DFT results

GGA-PBEsol gives cubic spinel zinc germanate an electron effective mass m* of 0.23 m_0.
HSE predicts that the (101) surface plane of ThCr2Si2-type RbCo₂Se₂ (11.0 Å slab) (remark: doubtful) has a calculated band gap of 0.76 eV.
r²SCAN gives Fe₂Co₂Ni₅Au₃ (Cm) a heat of formation of 0.05 eV atom⁻¹.
HSE gives cobalt substituting for iron (Co_Fe) (site 2 of 2) in HFeO₂ (P1) (1/16 substitution) (remark: doubtful: the run may have ended in a false, metastable or unconverged electronic or spin state) a calculated maximum bandgap in the neighbourhood of the Fermi energy of 1.802 eV, a calculated HOMO-LUMO energy gap ΔEHL of 1.802 eV and a total magnetization of the cell of 3 μB.
SCAN gives a neutral silver vacancy (V_Ag) in CsAgSiAs₂ (C2/m) (30-atom host supercell) a largest single-site spin moment (m_max) of 0.143 μB.
r²SCAN gives Li₂CaAg₂As₂ (R3̄m) a heat of formation of -0.71 eV atom⁻¹.
r²SCAN predicts that the (100) surface plane of CuClI (P1̄) (12.1 Å slab) has a workfunction of 6.21 eV.
DD-RSH-CAM predicts that tellurium trioxide (P6₃22) has a calculated maximum bandgap in the neighbourhood of the Fermi energy of 2.964 eV and a calculated HOMO-LUMO energy gap ΔEHL of 2.964 eV. In the lab, TeO3 (VF3-type rhombohedral (phase I, beta-TeO3), R-3c) shows a band gap of 3.25 eV (powder).
DFT-LDA gives a nanosheet of Po₂Bi₂S (R3̄m) (layer count 1) an EA of 4.41 eV.
rVV10 gives chromium substituting for tungsten (Cr_W) in ordered TiW₀.₅Mo₀.₅Te₄ (P6̄m2) (1/4 substitution) an electronic DOS in a window of about ±0.4 eV centered on the Fermi energy of 0.452 states/eV per atom, a spin polarisation in the vicinity of the Fermi level of -2.08 %, a total magnetization of the cell of 0.172 μB and a largest single-site spin moment (m_max) of 1.355 μB.
GGA-PBEsol gives Cl substituting for S (next to 1 Hf, 1 Sn and 1 Zr) in HfZrSn2S8 (C2/m) (1 in 32) a calculated maximum bandgap in the neighbourhood of the Fermi energy of 0.346 eV and a calculated HOMO-LUMO energy gap ΔEHL of 0.000 eV.
HSE predicts that Mg2CuAs2O8 (P-1) has a heat of formation of -1.78 eV atom⁻¹.
HSE06+D3 predicts that a nanosheet of LiTlCl₄ (C2/m) (2L) has a mean NN distance of 2.492 angstrom, a geometric thickness (center to center of the outermost atoms) of 8.937 angstrom and a mean layer spacing of 5.982 angstrom.
r²SCAN predicts that a neutral Br vacancy (site 2 of 2) in K2SrSnBr6 (R3) (30-atom cell, from the pure elements) has an E_form of 3.54 eV.
GGA-PBEsol gives a neutral mercury-on-sulfur antisite (Hg_S) (site 1 of 5) in ordered Cd₀.₂Hg₀.₆Zn₀.₂S (Cm) (30-atom host supercell) (remark: doubtful) a total magnetization of the cell of 0.094 μB.
DFT-LDA predicts that the (100) surface of V3B2 (P4/mbm) (5.7 Å film) has a workfunction of 4.45 eV.
MACE-MPA-0 (machine-learned potential) gives TiNiGe₂ (P4/nmm) (remark: without LO-TO splitting) an ω_max(Γ) of 265 cm^-1.
GGA-PBEsol predicts that Cd substituting for Zn (next to 3 Hf, 8 Ni and 3 Zn) in HfNi3Zn2 (P-3m1) (1 in 12) has a ΔE_sub of 0.68 eV.
optPBE-vdW predicts that a neutral cesium vacancy (V_Cs) in CsKZnSn (Ama2) (32 atoms per supercell, pure elements as reference) (remark: doubtful: it includes the strain energy of another functional's geometry) has an E_form of 0.98 eV.
SG4 gives Rb₂CaSn (Cmcm) an atomic volume of 50.2 A^3/atom.
MACE-MPA-0 (machine-learned potential) gives YAlSi2 (P-3m1) an atomic volume of 19.6 A^3/atom.
GGA-PBEsol gives the (010) surface plane of Ba₂SrTaO₆ (C2/m) (6.0 Å slab) a calculated band gap of 0.00 eV.
GGA-PBEsol predicts that carbon substituting for nitrogen (C_N) (next to 3 Ga and 1 In) in ordered In₀.₅Ga₀.₃₇₅Al₀.₁₂₅N (Cmm2) (1/16 substitution) has a ΔE_sub of 3.29 eV.
GGA-PBEsol predicts that a nanosheet of Co₂AsTe₂ has a workfunction of 4.59 eV.
GGA-PBEsol predicts that HfZrTi₄N₆ (Cm) has an electronic DOS in a window of about ±0.4 eV centered on the Fermi energy of 0.389 states/eV per atom and an energy relative to the composition-weighted average of HfTi₂N₃ and ZrTi₂N₃ in their C2/m forms of 0.419 meV per atom.
SevenNet-0 (machine-learned potential) gives NiV2O6 (Amm2) an atomic volume of 15.5 A^3/atom. Experiment gives NiV2O6 (P-1) a volume of 10.88 Å³/atom (diffraction).
HSEsol gives a (001) film of Ni4Au2Sn7 (about 8 Å thick (on the ordered crystal's own axes), with Si for the outermost Sn) a calculated band gap of 0.00 eV.
PET-OMat-S+D3(BJ) (machine-learned potential) predicts that Sn5S6Se4 (C2/m) has a bulk modulus K of 31 GPa.
GGA-PBEsol predicts that a (101)-oriented film of Mn₂Co₄Ga₂C (film thickness ~8 Å, plane indexed on the ordered lattice) has an electronic DOS in a window of about ±0.2 eV centered on the Fermi energy of 0.905 states/eV per atom, a spin polarisation in the vicinity of the Fermi level of -13.94 % and a largest single-site spin moment (m_max) of 2.756 μB.
r²SCAN predicts that arsenic substituting for germanium (As_Ge) in Fe₄IrCoGe₂ (P4̄m2) (1/8 substitution) has an electronic DOS in a window of about ±0.4 eV centered on the Fermi energy of 0.537 states/eV per atom, a spin polarisation in the vicinity of the Fermi level of -23.17 % and a largest single-site spin moment (m_max) of 2.960 μB.
GGA-PBEsol predicts that Ta₄CrW₃N₄ (I4mm) has a heat of formation of -0.85 eV atom⁻¹.
HSE predicts that NdCuAl₃ (I4mm) has an electronic DOS in a window of about ±0.2 eV centered on the Fermi energy of 0.219 states/eV per atom, a spin polarisation in the vicinity of the Fermi level of -10.80 % and a largest single-site spin moment (m_max) of 3.048 μB.